Simulation summary

With PET-OMat-S (machine-learned potential), we obtain for Ag3SbO4 (P-43n) (-2% [110] uniaxial strain) an E_strain of 0.531 meV atom⁻¹ and a tension-positive uniaxial stress of -0.687 GPa.
With Stillinger-Weber (force field), we obtain for ordered ZnS0.2Se0.6Te0.2 (R3m) a V/N of 24 Å³ per atom.
When SeOF2 (Pca21) is measured, the volume is 16.44 Å³/atom (diffraction). With r2SCAN+D3(BJ), we obtain for SeOF2 (P21/m) (remark: doubtful) a V/N of 16 Å³ per atom.
As measured, unstrained PtAl (P213) has a band gap of 0 eV (a metal, no gap). Calculations on FeSi-type PtAl (+3.6% [111] uniaxial strain) with DFT (LDA) yield a theoretical band gap of 0.0 eV.
Calculations on RbAu3S2 (P-3m1) with WC (remark: doubtful) yield an electron effective mass of 0.39 m0.
Calculations on Ca3ZnAl3Sn2 (P-62m) with DFT-PBEsol yield a bulk modulus B0 of 55 GPa.
With PBEsol+DMFT, we obtain for CoCN2 (P63/mmc) a largest paramagnetic-state d-shell local moment at long times of 0.413 μ_B, a largest instantaneous d-electron local moment of 1.373 μ_B and a mass enhancement factor of 1.808.
Calculations on Mg2OS (I-42d) with MACE-MPA-0 (machine-learned potential) yield a V/N of 17 Å³ per atom.